DFT results

r2SCAN meta-GGA gives HgCu2SiTe3S (space group Cm) a r2SCAN electronic dielectric constant of 12.27. the study of doping limits (r2SCAN, against HSE06's band edges) predicts that TaLi7O6 (space group R3) has an upper limit of the Fermi level under n-type doping, measured down from the CBM of 1.36 eV and a p-type doping limit above the VBM of 2.26 eV. r2SCAN+U predicts that CrVO4-type TiPO4 (space group Cmcm) has an average volume per atom of 11 Å³/atom. When TiPO4 (Cmcm) is measured, the volume is 11.09 Å³/atom (diffraction). r2SCAN meta-GGA predicts that the neutral O vacancy (VO) in Ta3BiO9 (space group Pnma) has a change in total supercell magnetisation on introducing a vacancy of 0.00 μB. r2SCAN meta-GGA predicts that the neutral N vacancy (VN) in Hf2LaN3 (space group P-3m1) (in the nitrogen-rich limit) has an E_form of 4.1 eV. r2SCAN+rVV10 gives CuHf5Sb3 (space group P63/mcm) a formation enthalpy of -0.6 eV per atom. HSE06 hybrid DFT predicts that Ti2Pr2O7 (space group Fd-3m) (remark: 4f levels left out) has a calculated E_gap of 4.5 eV. r2SCAN meta-GGA gives the (111) surface of Sr5Ga6O14 (space group Cmc21) a surface energy per unit area of 1.0 J/m2.